First-principles data

monoclinic C2H5N3O3 (Cc), at 1 GPa by r²SCAN+rVV10 => electron band mass 2.21 m_e
monoclinic ZnCdCs4Ge2 (C2/m), -1.5% biaxial strain in the (001) plane by r²SCANh => calculated E_g^dir 1.025 eV
Ta2HfS2Se4 (P3m1), at 2 GPa by rev-vdW-DF2 => cell volume per atom 21.6 Å^3/atom
tetragonal Pb3Sr4O10 (I4/mmm) by WC => electronic density of states near the Fermi level (within about 0.4 eV) 0.405 states/eV per atom
monoclinic Ag2PbGeS3Se (P2_1) by PET-OMat-S (machine-learned potential) (remark: without LO-TO splitting) => ω_max(Γ) 367 cm^-1
rhombohedral AlCr2ScO6 (R3) by HSE06 hybrid DFT => C44 134.1 GPa, maximum spin magnetic moment on a single atom 2.624 μB, isotropic Poisson ratio (VRH) 0.277, longitudinal wave speed c_L in a polycrystal 9.226 km s⁻¹, aggregate shear-wave velocity V_S 5.126 km s⁻¹, θ_D from elastic constants 793.8 K
coesite (SiO2), +1.6% biaxial strain in the (010) plane by G0W0+BSE => n_BSE(589 nm) 1.596; vs lab value: unstrained SiO2 (coesite, C2/c): refractive index = 1.595 (at 589 nm, mean index, natural mineral)
triclinic CH8N4O4S (P-1), at 1 GPa by DD-r²SCANH => calculated VBM–CBM gap 9.45 eV
tetragonal AlSn3La12 (P4/mmm) by PET-OMat-S (machine-learned potential) => shear modulus (VRH average) 20.32 GPa, Young's modulus E in the Hill approximation 52.28 GPa, C11 57.60 GPa, C12 31.82 GPa, C13 32.28 GPa, C33 58.87 GPa
rhombohedral ULi6O6 (R-3m), +3% uniaxial strain along [1-100] by r2SCAN meta-GGA => cell volume per atom 11.6 Å^3/atom; vs lab value: unstrained ULi6O6 (R-3m): volume = 11.35 Å³/atom (diffraction)
Pb2STe (Cm) by PET-OMat-S (machine-learned potential) => E_f -0.46 eV/atom
monoclinic Ga4Se3S2 (C2/m) by PET-OMat-S (machine-learned potential) => cell volume per atom 21.4 Å^3/atom
MgVBr6 (R-3), -1.5% biaxial strain in the (0001) plane by GGA-PBEsol => electronic density of states near the Fermi level (within about 0.2 eV) 0.613 states/eV per atom, DOS spin polarization near E_F 100 %, maximum spin magnetic moment on a single atom 1.201 μB, strain energy per atom 2.016 meV per atom, mean biaxial stress (tension positive) -0.860 GPa
cubic CdKRbTe (F-43m) by HSE06 hybrid DFT => C44 9.57 GPa, isotropic Poisson ratio (VRH) 0.258, longitudinal wave speed c_L in a polycrystal 2.512 km s⁻¹, aggregate shear-wave velocity V_S 1.435 km s⁻¹, θ_D from elastic constants 139.3 K
tetragonal CuY2O4 (I4/mmm), on the lattice of Ce2CuO4 by r2SCAN meta-GGA => K_0 109 GPa
monoclinic NbTaLu2N4O2 (Pm) by MACE-MPA-0 (machine-learned potential) => E_f -1.97 eV/atom